{"compound": "LiCo2FeS4", "space_group": "C2", "method": "r2SCANh", "ΔH_f [eV per atom]": -0.85}
{"compound": "Cu4VSCl6", "space_group": "F-43m", "method": "r2SCAN+U", "cell volume per atom [Å³ per atom]": 23.1}
{"compound": "CdGeO3", "space_group": "P41", "method": "r2SCAN meta-GGA", "ΔH_f [eV per atom]": -1.55}
{"compound": "Nd5Fe2O12", "space_group": "C2", "method": "r2SCAN+U", "ΔH_f [eV per atom]": -2.92}
{"compound": "V2OTe2", "space_group": "I4/mmm", "method": "r2SCAN+rVV10", "bulk elastic modulus [GPa]": 40}
{"compound": "BaPtH6", "space_group": "R-3m", "method": "HSE06 hybrid DFT", "calculated E_g [eV]": 3.88}
{"compound": "Li2ThPb", "space_group": "Fm-3m", "method": "r2SCAN meta-GGA", "shear modulus μ [GPa]": 22.6, "E [GPa]": 59}
{"compound": "MgNi4In", "space_group": "F-43m", "method": "r2SCAN meta-GGA", "net magnetic moment μ [Bohr magnetons per atom]": 0.00}
{"compound": "Li2CeI6", "space_group": "P-31m", "method": "r2SCAN+rVV10", "ΔH_f [eV per atom]": -1.33}
{"compound": "KNiF4", "space_group": "Cmcm", "method": "r2SCAN+U", "crystal density [g/cm^3]": 3.62, "formation energy with respect to competing phases [meV/atom]": 85}
{"compound": "hexagonal La2O3", "space_group": "P-3m1", "method": "HSE06 hybrid DFT", "cell volume per atom [Å³ per atom]": 16.3, "observed": "La2O3 (Ia-3): volume = 18.62 Å³/atom (diffraction)"}
{"compound": "La2FeReN6", "space_group": "Fm-3m", "method": "r2SCAN meta-GGA", "shear modulus μ [GPa]": 116, "E [GPa]": 298}
{"compound": "Ba3Er2O6", "space_group": "Cmce", "method": "r2SCAN meta-GGA", "crystal density [g/cm^3]": 6.94, "formation energy with respect to competing phases [meV/atom]": 28}
{"compound": "Bi2VTe4", "space_group": "R-3m", "method": "r2SCAN+rVV10", "net magnetic moment μ [Bohr magnetons per atom]": 0.43}
{"compound": "tetragonal CsPb2Br5", "space_group": "I4/mcm", "method": "r2SCANh", "calculated E_g [eV]": 4.01, "observed": "optical gap = 3.8 eV (powder, diffuse reflectance onset)"}
{"compound": "MgPtSi", "space_group": "Pnma", "method": "the RPA on formation and cohesion (on PBEsol's orbitals)", "formation energy in the random phase approximation [eV per atom]": -0.71}
{"compound": "PtAu2Zn2", "space_group": "I4/mmm", "system": "no spin", "method": "r2SCAN meta-GGA", "crystal density [g/cm^3]": 15.50, "cohesive energy E_c [eV per atom]": 3.45, "DOS(E_F) [per eV per atom]": 0.21}
{"compound": "CaMn2Ge2", "space_group": "I4/mmm", "system": "transition: Néel", "method": "r2SCAN disordered spins, mean field", "MFA antiferromagnetic ordering temperature T_N from disordered magnetic moments [K]": 1231}
{"compound": "CeTh", "space_group": "P4/nmm", "system": "no spin", "method": "r2SCAN meta-GGA", "shear modulus μ [GPa]": 35, "E [GPa]": 84}
{"compound": "VMo2S4", "space_group": "P-1", "method": "r2SCAN meta-GGA", "net magnetic moment μ [Bohr magnetons per atom]": 0.00}
{"compound": "MgHfN2", "space_group": "I41/amd", "method": "HSE06 hybrid DFT", "calculated minimum direct energy gap [eV]": 1.76}
{"compound": "K2FeO3", "space_group": "Cmcm", "method": "r2SCAN+U", "remark": "the magnetic order is undecided", "largest site-resolved magnetic moment [Bohr magnetons]": 3.13, "saturation magnetic polarisation J_s [T]": 0.00, "energetic preference for ferromagnetism over the lowest-lying alternative ordering [meV per magnetic atom]": -0.5}
{"compound": "Hg3Au2S4", "space_group": "I222", "method": "r2SCAN+rVV10", "net magnetic moment μ [Bohr magnetons per atom]": 0.00}
{"compound": "Cs2PdBr6", "space_group": "P-3m1", "method": "HSE06 hybrid DFT", "calculated minimum direct energy gap [eV]": 1.68}
{"compound": "Li2Ba2Cd15", "space_group": "R-3m", "method": "r2SCAN meta-GGA", "ΔH_f [eV per atom]": -0.24}
{"compound": "CrSbO3", "space_group": "Pnma", "method": "r2SCAN meta-GGA", "crystal density [g/cm^3]": 6.49, "formation energy with respect to competing phases [meV/atom]": 204, "cohesive energy E_c [eV per atom]": 4.63}
{"compound": "YF3", "space_group": "Cmcm", "method": "DFT (PBE)", "cell volume per atom [Å³ per atom]": 12.4, "observed": "YF3 (Pnma): volume = 11.96 Å³/atom (diffraction)"}
{"compound": "RbMoCl6", "space_group": "Cm", "method": "r2SCAN+U", "calculated minimum direct energy gap [eV]": 1.05}
{"compound": "TiVMn", "space_group": "Imma", "system": "double counting: fixed, kelvin: 600", "method": "PBEsol+DMFT at 600 K with a fixed double counting", "minimum of the magnetic-ion character at the VBM and at the CBM (DMFT, 0 if gapless or if the gap is set by a wide band) [%]": 0.0, "DMFT lasting moment m averaged over the Mn sites [Bohr magnetons]": 0.1}
{"compound": "KTiF5", "space_group": "Imma", "method": "r2SCAN meta-GGA", "ΔH_f [eV per atom]": -3.57}
{"compound": "Ti2Co3Sn2", "space_group": "R-3m", "method": "r2SCAN meta-GGA", "remark": "the magnetic order is undecided", "largest site-resolved magnetic moment [Bohr magnetons]": 1.27, "saturation magnetic polarisation J_s [T]": 0.12, "magnitude of the spin polarization at the Fermi level [%]": 64, "energetic preference for ferromagnetism over the lowest-lying alternative ordering [meV per magnetic atom]": 0.0}
{"compound": "Li2ZnWO5", "space_group": "P4/nmm", "method": "r2SCAN meta-GGA", "bulk elastic modulus [GPa]": 87}